DFT results

formula; space group; system; experiment; theory; remark; result
SnReS2Se2; -; sheet; -; WC; -; density of states within about 0.2 eV of the Fermi energy 0.337 states/eV per atom
Ni2PdSn; Fm-3m; -; -; DFT-PBEsol; -; "volumetric mass density 10.48 g/cm3; mean NN distance 2.602 Å; a-axis length 6.010 Å; average distance from the Pd site to its 8 nearest neighbors 2.602 Å"
ScCa2BiO6; P4/mmm; -; -; DFT-PBEsol; -; cell volume per atom 14 Å3/atom
Bi3SbS3Te3; R3m; +1% uniaxial strain parallel to [1-100]; -; PBE+D3(BJ); -; cell volume per atom 29 Å3/atom
alpha-caesium antimony chloride; P321; under 4 GPa; -; LAK; -; electron effective mass m* 0.42 m₀
Zr3GeO8; I-42m; +2.4% (001) biaxial strain, out-of-plane dimension fixed; -; HSE06@PBE; -; calculated min. direct gap 5.945 eV
cubic double perovskite barium magnesium tungstate; -; (001)-plane biaxial strain: +1.6%; unstrained Ba2MgWO6 (Fm-3m): volume = 13.35 Å³/atom (diffraction); optB88-vdW; -; cell volume per atom 14 Å3/atom
TiPdNi2Si4; Pm; -; -; PET-OMat-S (machine-learned potential); without LO-TO splitting; highest phonon wavenumber at q = 0 (without LO–TO splitting) 416 cm-1
YLuAl2O6; P-3m1; (10-10)-plane biaxial strain: -1%; -; DFT (r2SCAN); -; "c-axis lattice parameter 11.32 Å; volumetric mass density 6.011 g/cm3; mean NN distance 1.915 Å; minimum first-shell coordination distance d_min of Lu 2.214 Å; longest Lu–neighbour distance in the first coordination sphere 2.226 Å; out-of-plane strain normal to (10-10) 1.044 %"
Ni7Si4; P-6m2; (0001)-plane biaxial strain: -0.5%; -; DFT (r2SCAN); -; density of states within about 0.4 eV of the Fermi energy 0.452 states/eV per atom
InAlSe3; Cm; -; -; DFT (r2SCAN); -; calculated min. direct gap 1.412 eV
Pt2CuAl; P4/mmm; -; -; DFT-PBEsol; -; "density of states within about 0.2 eV of the Fermi energy 0.181 states/eV per atom; mean Fermi speed 6.110 10⁵ m/s"
In7AlN8; Cm; -; -; hybrid DFT (HSE06); -; calculated min. direct gap 1.114 eV
CdNi3O4; Pm-3m; -; -; TPSS; -; net magnetic moment μ 0.7 μ_B/atom
SiO2 (silicon(IV) oxide); P6522; -; SiO2 (P3121): volume = 12.58 Å³/atom (diffraction); BKS (force field); -; cell volume per atom 18 Å3/atom
TaZrSi2; R-3m; +2% (0001) biaxial strain, out-of-plane dimension fixed; -; MACE-MPA-0 (machine-learned potential); without LO-TO splitting; highest phonon wavenumber at q = 0 (without LO–TO splitting) 324 cm-1